Simulation summary

Q: What does PBEsol give for SnSiO4 (space group C2) (+0.8% uniaxial strain along [010]) (remark: doubtful)?
A: The hole mass (harmonic mean over directions) is 6.668 m_e.

Task: estimate the SevenNet-l3i5+D3(BJ) (machine-learned potential) result for langasite-type Sr3Al3Si2TaO14 (on the lattice of Sr3Ga3Si2TaO14).
Answer: shear modulus (Hill average) 49.85 GPa, Young's modulus (Hill average) 125.9 GPa, elastic constant C11 141.4 GPa, elastic constant C12 52.18 GPa, elastic constant C13 58.55 GPa and elastic constant C33 180.5 GPa

Q: What does SevenNet-0 (machine-learned potential) give for RbMnSb (space group P4/nmm) (+3% biaxial strain in the (001) plane)?
A: The energy relative to the unstrained cell is 5.928 meV/atom and the mean in-plane stress, positive in tension is 0.811 GPa.

Task: estimate the WC result for zirconium monocarbide (space group F-43m) (on the lattice of SnC).
Answer: shear modulus (Hill average) 37.31 GPa, Young's modulus (Hill average) 103.5 GPa, elastic constant C11 181.8 GPa, elastic constant C12 138.2 GPa and elastic constant C44 53.47 GPa
In experiments on unstrained ZrC (Fm-3m), the shear modulus is 172 GPa (single crystal, 298 K, carbon-deficient, C/Zr 0.94-0.89). In experiments on unstrained ZrC (cubic, Fm-3m), the Young's modulus is 407 GPa (293 K, polycrystal average from single-crystal data).

Task: estimate the r²SCAN result for Co4GeSi3 (space group R3) (+1% biaxial strain in the (0001) plane, other dimensions held).
Answer: mean distance to the nearest neighbour 2.317 Å, shortest distance from Co to its first shell of neighbours 2.308 Å and longest distance from Co to its first shell of neighbours 2.778 Å

Q: What does LDA give for ZnSnSSe (space group P3m1) (remark: without LO-TO splitting)?
A: The top optical phonon is 333 cm-1.

Task: estimate the Stillinger-Weber (force field) result for Cd7S4Se3 (space group R3m) (remark: without LO-TO splitting).
Answer: top optical phonon 370 cm-1

Q: What does GW (G0W0@PBE) give for 1T-HfS2 (space group P-3m1) (+2.25% shear strain between [1-100] and [0001])?
A: The calculated smallest direct gap is 2.794 eV.

Q: What does PBEsol give for Pd4GeSi (space group P-6m2) (at 6 GPa)?
A: The lattice constant a is 4.185 Å, the lattice constant c is 5.464 Å, the density is 10.55 g/cm³, the mean distance to the nearest neighbour is 2.510 Å and the mean distance from the Pd site to its first shell of neighbours is 2.707 Å.

Q: What does PET-OMat-S (machine-learned potential) give for Pr2MgSnO6 (space group P4/mmm)?
A: The volume is 12.9 Å³/atom.

Task: estimate the GW (G0W0@PBE) result for Ga3AlP4 (space group Amm2) (+2% biaxial strain in the (001) plane).
Answer: calculated band gap 2.03 eV

Task: estimate the AM05 result for Ti2SiO6 (space group C2) (-3% uniaxial strain along [001]) (remark: doubtful).
Answer: hole mass (harmonic mean over directions) 1.957 m_e, energy relative to the unstrained cell 2.826 meV/atom and uniaxial stress, positive in tension -1.264 GPa

Q: What does SevenNet-l3i5+D3(BJ) (machine-learned potential) give for HgCdSe2 (space group P6_3mc)?
A: The shear modulus (Hill average) is 11.06 GPa, the Young's modulus (Hill average) is 30.82 GPa, the elastic constant C11 is 64.35 GPa, the elastic constant C12 is 43.89 GPa, the elastic constant C13 is 36.51 GPa and the elastic constant C33 is 72.49 GPa.

Q: What does PBEsol give for GeTi3O8 (space group P312) (-3% uniaxial strain along [0001])?
A: The energy relative to the unstrained cell is 4.669 meV/atom and the uniaxial stress, positive in tension is -2.078 GPa.

Task: estimate the PBEsol result for cubic Laves phase YRh2 (-1.5% biaxial strain in the (001) plane).
Answer: density 9.603 g/cm³, mean distance to the nearest neighbour 2.746 Å, shortest distance from Y to its first shell of neighbours 3.050 Å, longest distance from Y to its first shell of neighbours 3.212 Å and strain normal to the (001) plane 1.722 %

Task: estimate the PBE result for In2GaAs3 (space group I-4m2).
Answer: volume 27.6 Å³/atom

Task: estimate the PET-MAD-S 1.6+D3(BJ) (machine-learned potential) result for GaS (space group R-3m) (-2% uniaxial strain along [1-100]) (remark: without LO-TO splitting).
Answer: top optical phonon 367 cm-1
Measurements on GaS (3R rhombohedral R-3m) find a highest zone-centre phonon of 362 cm⁻¹ (film, Raman).

Task: estimate the MACE-MPA-0 (machine-learned potential) result for Zr4CN3 (space group Cmmm) (+1.5% biaxial strain in the (001) plane, other dimensions held).
Answer: energy relative to the unstrained cell 9.952 meV/atom and mean in-plane stress, positive in tension 8.260 GPa

Q: What does MACE-MPA-0 (machine-learned potential) give for ScNbO4 (space group P-4m2) (remark: without LO-TO splitting)?
A: The top optical phonon is 613 cm-1.

Task: estimate the PET-OMAD-S (machine-learned potential) result for Cd4MgSe2Te3 (space group Imm2).
Answer: energy of formation -0.53 eV/atom

Q: What does revTPSS give for AlBN2 (space group Pmma)?
A: The calculated smallest direct gap is 2.648 eV.

Q: What does PET-OMat-S (machine-learned potential) give for barium monosilicide (space group Cmcm) (remark: without LO-TO splitting)?
A: The top optical phonon is 334 cm-1.

Q: What does PBE+U give for LiFeSe2O8 (space group C2/m)?
A: The lattice constant a is 8.356 Å, the lattice constant b is 5.506 Å, the lattice constant c is 6.931 Å and the β of the conventional cell is 94.10 °.

Task: estimate the PBEsol result for TaNbV2N4 (space group Pmm2) (+3% biaxial strain in the (001) plane, other dimensions held).
Answer: energy relative to the unstrained cell 44.24 meV/atom and mean in-plane stress, positive in tension 23.31 GPa